Computed values

With DFT-PBE, we obtain for TaNb3S4Se4 (P3m1, trigonal) (remark: doubtful: it includes the strain energy of another functional's geometry) a formation energy of -0.94 eV per atom.
With HSE06@PBE, we obtain for MgB2ZrO6 (R-3, rhombohedral) (-0.75% biaxial strain in the (0001) plane) a theoretical band gap of 6.50 eV.
Calculations on Lu3Mn2CoSn6 (Cmmm, orthorhombic) with DFT-PBE yield a lattice constant a of 5.867 Å, a lattice constant b of 19.50 Å and a lattice constant c of 8.863 Å.
Calculations on Mg4SnSiO8 (C2/m) with DFT-PBE yield a lattice constant a of 10.41 Å, a lattice constant b of 5.971 Å, a lattice constant c of 6.033 Å, a density of 4.039 g/cm³, a mean distance to the nearest neighbour of 1.914 Å and a β of the conventional cell of 125.3 °.
With DFT-PBEsol, we obtain for HfCrN2 (P3m1, trigonal) a volume of 12.3 Å³ per atom.
With DFT-PBE, we obtain for LiPd2Sn (Fm-3m, cubic) a density of states within about 0.2 eV of the Fermi level of 0.393 states/eV per atom and a mean Fermi velocity of 8.792 10⁵ m/s.
With MACE-MPA-0+D3(BJ) (machine-learned potential), we obtain for WMoSe2Te2 (P-6m2, hexagonal) an elastic constant C44 of 8.09 GPa and a Poisson's ratio (Hill average) of 0.263.
With DFT-PBEsol, we obtain for Ti3CuAl2 (P2/m) a formation energy of -0.30 eV per atom.
Calculations on lead titanium oxide (Amm2, orthorhombic) with DFT-PBE yield a volume of 13.0 Å³ per atom. Experimentally, PbTiO3 (P4mm) has a volume of 12.67 Å³/atom (158 K, diffraction).
Calculations on RuNiGe2 (P21, monoclinic) (at 4 GPa) with DFT (LDA) yield a density of states at the Fermi level of 0.150 states/eV per atom.
Calculations on Hf2TiNbN4 (R3m, rhombohedral) (+1% biaxial strain in the (0001) plane) with DFT-PBEsol yield a density of states within about 0.2 eV of the Fermi level of 0.392 states/eV per atom and a mean in-plane stress, positive in tension of 4.434 GPa.
Calculations on TlFeSiO4 (P213, cubic) with DFT-r2SCAN yield a magnetic moment of 0.00 μB per atom.
Calculations on Hf2N (P42/mnm) (+3.6% biaxial strain in the (001) plane) with AM05 yield a density of states within about 0.2 eV of the Fermi level of 0.434 states/eV per atom.
Calculations on Mg2CdSn2S5 (I4/mmm) with DFT-PBE yield a volume of 21.6 Å³ per atom.
With DFT-PBEsol, we obtain for Nb2C (Pnma) (-1.6% uniaxial strain along [010]) a density of states within about 0.4 eV of the Fermi level of 0.417 states/eV per atom, an energy relative to the unstrained cell of 4.488 meV/atom and a uniaxial stress, positive in tension of -6.463 GPa.
Calculations on an ultrathin sheet of HfSTe with DFT-r2SCAN (remark: doubtful) yield an electron affinity of 4.56 eV.
With DFT-PBE, we obtain for inverse spinel ferrosoferric oxide (-1.6% biaxial strain in the (001) plane) (remark: doubtful: the average over energy may be far from the value at the Fermi level itself, and can even change the other way) a spin polarisation near the Fermi level of -66.73 %.
With PW91, we obtain for BaSrTiSnO6 (Pmmm, orthorhombic) a formation energy of -2.73 eV per atom.
With PBE0@PBE, we obtain for LaTaO4 (Pmn21) a theoretical smallest direct gap of 6.564 eV.
Calculations on Ti2NbTa2C5 (C2/m) (+2.25% biaxial strain in the (100) plane) with DFT-PBE yield a density of states within about 0.2 eV of the Fermi level of 0.343 states/eV per atom, an energy relative to the unstrained cell of 19.40 meV/atom and a mean in-plane stress, positive in tension of 12.78 GPa.
Calculations on ScInN2 (Pna21) with PET-OMAD-S (machine-learned potential) yield a formation energy of -0.89 eV per atom.
With GFN1-xTB (tight binding), we obtain for Ga2Al3As4Sb (R3m, rhombohedral) (+3.6% biaxial strain in the (10-10) plane) a volume of 24.3 Å³ per atom.
Calculations on HfSiO4 (Cmmm) with PET-OMAD-S (machine-learned potential) (remark: without LO-TO splitting) yield a highest zone-center phonon of 848 cm⁻¹. Experiment gives HfSiO4 (I41/amd) a highest zone-centre phonon of 1022 cm⁻¹ (powder, Raman spectroscopy).
With DFT-PBEsol, we obtain for RbCuTiN2 (P-4m2, tetragonal) (+1.5% uniaxial strain along [100]) an electron effective mass of 0.42 electron masses.